Simulation summary

Within r2SCAN+rVV10, PbSnO3 (R-3) is found to have a volume per atom of 16 Å3/atom. In the lab, PbSnO3 (Fd-3m) shows a volume of 15.39 Å³/atom (diffraction).

Within PET-OMat-S (machine-learned potential), Nb3Mn5Co3Al (P3m1) (remark: without LO-TO splitting) is found to have a highest-frequency Γ mode without LO–TO splitting of 351 1/cm.

Within HSE06+D3(BJ), NbSeS (P-3m1) (P-3m1 order with 12% unlike pairs) is found to have a theoretical band gap Eg of 0.0 eV.

MoHfSi (Pnma, #62) was studied in r2SCAN, where its density of electronic states g(E) within roughly 0.4 eV on either side of the Fermi level equals 0.410 states/eV per atom.

scheelite lutetium niobate (I4₁/a, #88) was studied in PBEsol (remark: without LO-TO splitting), where its highest-frequency Γ mode without LO–TO splitting equals 782 1/cm.

BeHg₃CdTe₅ (R3m, #160) was studied in MACE-MPA-0+D3(BJ) (machine-learned potential), where its elastic modulus C44 equals 10.68 GPa, its Poisson's ratio (Voigt–Reuss–Hill average) equals 0.367, its polycrystalline longitudinal sound velocity equals 2.937 km s⁻¹, its polycrystalline transverse sound velocity equals 1.346 km s⁻¹ and its θD from the mean sound velocity equals 141.5 K.

Within r2SCAN, Pb₂MnPtO₆ (R3̄, #148) is found to have a theoretical band gap Eg of 0.0 eV.

Al₄Cu₃Co (P4/mmm, #123) was studied in MACE-MPA-0 (machine-learned potential), where its incompressibility equals 136 GPa.

Within PBEsol, CdMgSeTe (R3m, #160) (remark: doubtful) is found to have a static εr of 9.

Rh₄TiHf₃Si₄ (Cm, #8) was studied in PBEsol, where its E_f equals -1.1 eV per atom.

Within SevenNet-0 (machine-learned potential), Co₄FeRu (Pmmm, #47) is found to have a volume per atom of 11 Å3/atom.

Within HSE06, Ga6PAs5 (C2) is found to have an a of 12.62 angstrom, a lattice constant b of 5.644 angstrom, a c-axis length of 7.985 angstrom, a volumetric mass density of 5.070 g/cm³, a mean distance to the closest neighbouring atom of 2.423 angstrom and a β (conventional cell) of 108.4 degrees.

Nb₃HfO₈ (R3̄m, #166) (+2% biaxial strain in the (0001) plane) was studied in rSCAN, where its density of electronic states g(E) within roughly 0.4 eV on either side of the Fermi level equals 0.624 states/eV per atom.

SnNi₃Y₃ (Cmcm, #63) was studied in r2SCAN, where its lowest zone-center optical phonon frequency (negative if imaginary) equals 48.35 1/cm.

Within PBEsol, BiTiSrNaO₆ (F4̄3m, #216) is found to have a theoretical lowest direct bandgap of 1.010 eV.

Within PBEsol, Ir₇CoPd₄ (C2, #5) is found to have an average nearest-neighbor distance at the 12-coordinate Pd site of 2.706 angstrom.